Calculated properties

SOGGA11 predicts that Ag2Ni (P-3m1) has a θ_D from elastic constants of 255.3 K.

SevenNet-0 (machine-learned potential) predicts that MgY2 (I4/mmm) has a G_VRH of 8.05 GPa, a VRH Young's modulus of 22.68 GPa, a C11 of 43.98 GPa, a C12 of 37.33 GPa, a C13 of 40.80 GPa and a C33 of 55.66 GPa.

MACE-MPA-0 (machine-learned potential) predicts that Ba3Sr2CaPd3Ag3 (C2) has a volume of 31.4 Å3/atom.

r2SCAN predicts that WRuCu (I4mm) has a R(589 nm) of 55.90 %, an optical constant n at 589 nm of 4.117, an imaginary part of the refractive index at 589 nm of 3.341 and an optical constant n at 193 nm of 1.450.

r2SCAN gives Ti2InTe4 (P2/m) (on the lattice of Zr2InTe4) a bulk modulus B_0 of 18 GPa.

PBEsol gives PtCu2Al3 (P-3m1) an E_f of -0.50 eV per atom.

TPSS gives CrTi2NbN4 (R3m) a DOS near E_F (about ±0.2 eV) of 0.414 states/eV per atom, a spin polarization around the Fermi energy of 1.47 % and a maximum local spin moment of 2.453 Bohr magnetons.

HSE06+BSE predicts that K2TlPO4 (Imm2) (-0.75% (001) biaxial strain) has an E_b^exc of the direct-exciton ground state of 0.920 eV, a lowest bright exciton energy of 4.126 eV and an index of refraction n at a wavelength of 589 nm accounting for electron-hole attraction of 1.942.

PBEsol+DMFT gives BaV5O8 (P4/m) a largest persistent d-electron local moment in the paramagnet of 0.307 Bohr magnetons, a largest instantaneous d-electron local moment of 1.680 Bohr magnetons and a m*/m_band of 1.452.

MACE-MPA-0 (machine-learned potential) gives LaScOTe2 (P4/nmm) a lowest zone-center optical phonon frequency (negative if imaginary) of 31.15 cm⁻¹.

TASK predicts that Sc3BiTe2 (Immm) has a DOS near E_F (about ±0.2 eV) of 0.636 states/eV per atom.

r2SCAN predicts that K2BaPtO4 (I-4m2) (-2% (001) biaxial strain) has a strain perpendicular to the (001) plane of 1.452 %.

PBEsol gives MgPbSSe (R3m) (+2.4% uniaxial deformation along [0001], cell otherwise fixed) (remark: without LO-TO splitting) a highest-frequency Γ mode without LO–TO splitting of 225 cm⁻¹.

MS-PBEl gives Sc3Li4 (I4/mmm) a DOS near E_F (about ±0.2 eV) of 1.009 states/eV per atom.

r2SCANh predicts that digallium pentatelluride (Cmc21) (ε_[100] = +0.8%, uniaxial) has a calculated VBM–CBM gap of 1.35 eV. As measured, Ga2Te5 (I4/m) has a smallest direct gap of 1.36 eV (film, optical absorption corrected for scattering).

PBEsol+DMFT gives L21 TiCo2Al (+3% uniaxial deformation along [001], cell otherwise fixed) a largest persistent d-electron local moment in the paramagnet of 0.352 Bohr magnetons, a largest instantaneous d-electron local moment of 1.582 Bohr magnetons and a m*/m_band of 1.666.

PBEsol gives La2Pd4P3 (I-4m2) a lowest zone-center optical phonon frequency (negative if imaginary) of 66.58 cm⁻¹.

PBEsol predicts that CaPd6Bi (Cmmm) (Cmmm order) has an E_f of -0.40 eV per atom.

WC gives CsTlVF2Br4 (I-4m2) a maximum local spin moment of 0.921 Bohr magnetons.

r2SCAN predicts that IrNiCu3Al5 (Cm) ([100], [010] shear strain component = +1.5%) has a DOS near E_F (about ±0.2 eV) of 0.298 states/eV per atom, a strain energy per atom of 0.795 meV per atom and a shearing stress (τ) of 1.245 GPa.

PBEsol predicts that Mo4NbN4 (I4/m) (remark: without LO-TO splitting) has a highest-frequency Γ mode without LO–TO splitting of 569 cm⁻¹.

HSE06 gives CoB2SnO6 (R-3) a calculated VBM–CBM gap of 4.46 eV.

r2SCAN gives tetrataenite (NiFe) a DOS near E_F (about ±0.2 eV) of 0.605 states/eV per atom, an avg. Fermi velocity v_F of 5.214 10⁵ m/s, a spin polarization around the Fermi energy of -55.54 % and a maximum local spin moment of 2.951 Bohr magnetons. When Fe0.5Ni0.5 (alloy, Fm-3m) is measured, the ordered moment is 2.6 μB (for Fe, neutron diffraction and magnetometry).

PBEsol predicts that Pd2In3 (P-3m1) (-2.4% (0001) biaxial strain) has a R(589 nm) of 59.29 %, an optical constant n at 589 nm of 2.600, an imaginary part of the refractive index at 589 nm of 3.548, an optical constant n at 193 nm of 1.240 and an imaginary part of the refractive index at 193 nm of 1.857.

PBEsol predicts that Na2ScTiO4 (P2/m) (+1.6% (001) biaxial strain) has a DOS near E_F (about ±0.2 eV) of 0.381 states/eV per atom, a spin polarization around the Fermi energy of 85.01 %, a maximum local spin moment of 0.746 Bohr magnetons, a strain energy per atom of 4.812 meV per atom and an average in-plane stress (tensile positive) of 4.506 GPa.

AM05 predicts that SrMgAuSi2 (I-4m2) has a volume of 20.0 Å3/atom.

SOGGA predicts that KBaP (F-43m) has a conduction-band effective mass of 0.26 m_0.

LDA gives VW3O8 (Pmmn) (remark: doubtful: it includes the strain energy of another functional's geometry) an E_f of -2.52 eV per atom.

r2SCAN gives Cs2TlCl5 (I4mm) (ε_[110] = -1.5%, uniaxial) a conduction-band effective mass of 0.68 m_0.

LDA gives carbon diselenide (Cmce) (under an applied pressure of 0.5 GPa) (remark: doubtful: it relaxed to a cell whose proportions differ from the given one's by over 8%) a calculated VBM–CBM gap of 1.46 eV.

GFN1-xTB (tight binding) predicts that SiGe (P-6m2) (+1.5% biaxial strain in the (10-10) plane) (remark: without LO-TO splitting) has a highest-frequency Γ mode without LO–TO splitting of 346 cm⁻¹. As measured, Si0.5Ge0.5 (diamond-type random alloy, Fd-3m) has a highest zone-centre phonon of 490 cm⁻¹ (film, 300 K, Raman scattering).

r2SCAN+rVV10 predicts that ordered MoS0.5Se1.5 (Pmn21) has an E_f of -0.71 eV per atom.